DFT results

Calculations on Mg3 Sc2 Zn2 (Cmmm) with r²SCAN yield a mean atomic volume of 21 Å3/atom.

With r²SCAN, we obtain for Ce3 N6 Pu1 (P-1) a mean atomic volume of 16 Å3/atom.

With r²SCAN, we obtain for Al1 Sc3 Si2 (Immm) a mean atomic volume of 19 Å3/atom.

Calculations on Cu6 Ni1 Pt5 (Immm) with r²SCAN yield a mean atomic volume of 13 Å3/atom.

With r²SCAN, we obtain for Fe5 Mo1 (F-43m) a mean atomic volume of 12 Å3/atom.

Calculations on Ga1 Ni6 Sb1 (P4/mmm) with r²SCAN yield a mean atomic volume of 12 Å3/atom.

With r²SCAN, we obtain for LaIn(AsO4)2 (I-4) a mean atomic volume of 12 Å3/atom.

With r²SCAN, we obtain for Ag3 Cu2 Y3 (P-62m) a mean atomic volume of 21 Å3/atom.

Calculations on Sn1 Ta1 (P2₁3) with r²SCAN yield a mean atomic volume of 20 Å3/atom.

Calculations on C₈H₁₂FNO₄S (P-1) with r2SCAN+rVV10 yield a mean atomic volume of 9 Å3/atom.

Calculations on Br8 Cr1 Tl5 (Cmmm) with r2SCAN+U+rVV10 yield a mean atomic volume of 38 Å3/atom.

Calculations on Ni8PdPt6 (C2/m) with r²SCAN yield a mean atomic volume of 13 Å3/atom.

With r2SCAN+rVV10, we obtain for Ca2 Ga2 O2 Se3 (P-3m1) a mean atomic volume of 21 Å3/atom.

With r²SCAN, we obtain for K2 O4 Sr1 Zn2 (C2/m) a mean atomic volume of 17 Å3/atom.

With r2SCAN+rVV10, we obtain for C₁₀H₁₀F₃NO₇ (P-1) a mean atomic volume of 9 Å3/atom.

With r²SCAN, we obtain for LiPd2Tl (I4/mmm) a mean atomic volume of 16 Å3/atom.

With r²SCAN, we obtain for Co1 Fe6 Pd5 (Immm) a mean atomic volume of 13 Å3/atom.

Calculations on Ag1 Cu2 Sr2 (Immm) with r²SCAN yield a mean atomic volume of 24 Å3/atom.

With r2SCAN+rVV10, we obtain for Br6 Cd1 Ge1 Tl2 (R3) a mean atomic volume of 31 Å3/atom.

With r2SCAN+U, we obtain for Ag2 Cu1 F4 (Cmmm) a mean atomic volume of 16 Å3/atom.

Calculations on C₁₈H₁₆O₄S₂ (P-1) with r2SCAN+rVV10 yield a mean atomic volume of 9 Å3/atom. Experimentally, C18H16O4S2 (P-1) has a volume of 10.18 Å³/atom (293 K, diffraction).

Calculations on F6 Rh1 Sb1 (Fm-3m) with r²SCAN yield a mean atomic volume of 18 Å3/atom.

Calculations on Cl12 Cs1 Cu4 Pb3 (R32) with r2SCAN+U+rVV10 yield a mean atomic volume of 31 Å3/atom.

Calculations on Mn2 O7 V2 (P2₁/c) with r2SCAN+U yield a mean atomic volume of 13 Å3/atom. As measured, Mn2 O7 V2 (C2/m) has a volume of 12.85 Å³/atom (diffraction).

Calculations on Bi1 Co1 Zr2 (P2₁/m) with r²SCAN yield a mean atomic volume of 21 Å3/atom.

Calculations on Hf5TiRu4 (P4/mmm) with r²SCAN yield a mean atomic volume of 17 Å3/atom.

Calculations on Mg2 Pd1 (Fd-3m) with r²SCAN yield a mean atomic volume of 18 Å3/atom.

Calculations on NiInZrSe3 (P21/m) with r²SCAN yield a mean atomic volume of 24 Å3/atom.

Calculations on Cl6 Eu5 O4 Si1 (C2/c) with r²SCAN yield a mean atomic volume of 21 Å3/atom. When it is measured, the volume is 21.33 Å³/atom (diffraction).

With r²SCAN, we obtain for Ag2 Ca3 Ga7 (R-3m) a mean atomic volume of 20 Å3/atom.

Calculations on Mg3TaPd12 (P4/mmm) with r²SCAN yield a mean atomic volume of 15 Å3/atom.

With r²SCAN, we obtain for Al1 Lu2 Ni2 (Immm) a mean atomic volume of 17 Å3/atom.